DFT results

tantalum monoarsenide(100) surface (I41md), 6.9 Å film | DFT (r2SCAN) | work function: 4.87 eV
Hf2VC3(100) surface (C2/m), 13.5 Å film | DFT (PBE) | work function: 3.95 eV
PbSi4C4Sn (R3m), two-dimensional (2D) nanosheet, 2 layers | rev-vdW-DF2 (remark: doubtful) | work function: 4.84 eV
copper, (0001)-oriented film, about 10 Å thick, with Au for the outermost Cu | DFT (PBEsol) | work function: 5.02 eV
PtNiZn2, (110)-oriented film, about 9 Å thick ({101} on the underlying tetragonal axes), with Co for the outermost Ni | RPBE (remark: doubtful) | work function: 4.01 eV
Sc5InN6 (C2/m), (100) surface, 4.8 Å film | DFT (PBE) | work function: 3.48 eV
Nb2V2CN3(100) surface (Imm2), 4.3 Å film | DFT (r2SCAN) (remark: doubtful: the cell isn't fully relaxed) | work function: 3.96 eV
elemental iron, (001)-oriented film, about 7 Å thick, with Mn for the outermost Fe | WC | work function: 3.89 eV
ordered Hf0.5Ti0.5CuGe(100) surface (I4mm), 5.5 Å film | DFT (PBEsol) | work function: 4.20 eV
trigonal tellurium(0001) surface (P3121), 4.0 Å film | DFT-LDA | work function: 4.44 eV; vs experiment: Te (A8, P3121): work function = 4.76 eV (photoelectric)
ThTl3, (111)-oriented film, about 11 Å thick, with Y for the outermost Th | DFT (PBEsol) (remark: doubtful) | work function: 3.96 eV
GeAlAsSe (P4/mmm), (110) surface, 8.2 Å film | DFT (PBE) | work function: 4.07 eV
GeBiSbTe4 (R3m), sheet, 2 layers | hybrid DFT (HSE06) (remark: doubtful: the step to a band edge, which was taken from another method's bands, may not hold here) | work function: 5.45 eV
gold(001) surface (Fm-3m), 4.1 Å film | DFT (PBEsol) | work function: 5.39 eV; vs experiment: work function = 5.47 eV (fcc, single crystal, (001) face)
NaCrSSe(11-20) surface (R3m), 5.5 Å film | DFT-LDA | work function: 4.03 eV
Mn3Sn(0001) surface (P63/mmc), 4.3 Å film | DFT (r2SCAN) | work function: 4.22 eV
Zr3Te4S2, two-dimensional (2D) nanosheet | DFT (PBE) | work function: 4.96 eV
C49 HfSi2 (Cmcm), (001) surface, 3.7 Å film | PW91 | work function: 4.13 eV; vs experiment: HfSi2 (Cmcm): work function = 4.51 eV (298 K)
RuPdSi4(11-20) surface (R-3m), 6.1 Å film | DFT (PBE) | work function: 4.63 eV
MoReSe4 (Cm), two-dimensional (2D) nanosheet, 1 layer | DFT-LDA | work function: 4.74 eV
Hf2Au(110) surface (I4/mmm), 6.8 Å film | DFT (PBEsol) | work function: 3.92 eV
orthorhombic NiGe (Pnma), (001) surface, 5.8 Å film | DFT (PBEsol) | work function: 4.43 eV
SnCuO2(100) surface (P4/nmm), 5.7 Å film | DFT (PBEsol) | work function: 4.78 eV
hcp ruthenium metal(10-10) surface (P63/mmc), 14.0 Å film | DFT (r2SCAN) | work function: 4.79 eV; vs experiment: work function = 4.6 eV (single crystal, (10-10) face, recommended from several methods)
Ga (Cmce), (010) surface, 11.6 Å film | MS2 | work function: 4.44 eV; vs experiment: Ga (Cmce): work function = 4.2 eV (metallic)
Fe3Sn(110) surface (Fm-3m), 4.2 Å film | DFT-LDA | work function: 4.67 eV
ordered PtSe1.5Te0.5 (P3m1), two-dimensional (2D) nanosheet, 3 layers | DFT-LDA (remark: doubtful) | work function: 5.39 eV
NbWTe3S, two-dimensional (2D) nanosheet | PW91 (remark: doubtful) | work function: 4.68 eV
ZnPb (Pm-3m), (110) surface, 15.5 Å film | DFT (PBE) | work function: 3.96 eV
Zr2NiZnAl2(010) surface (C2/m), 3.8 Å film | vdW-DF-C09 | work function: 3.86 eV
hexagonal graphite (carbon), two-dimensional (2D) nanosheet, 1 layer | MS2 (remark: doubtful) | work function: 4.04 eV; vs experiment: C (graphene, P63/mmc): work function = 4.39 eV (monolayer, threshold X-PEEM)
ZrMoP2(11-20) surface (P-6m2), 6.6 Å film | DFT (PBE) | work function: 3.67 eV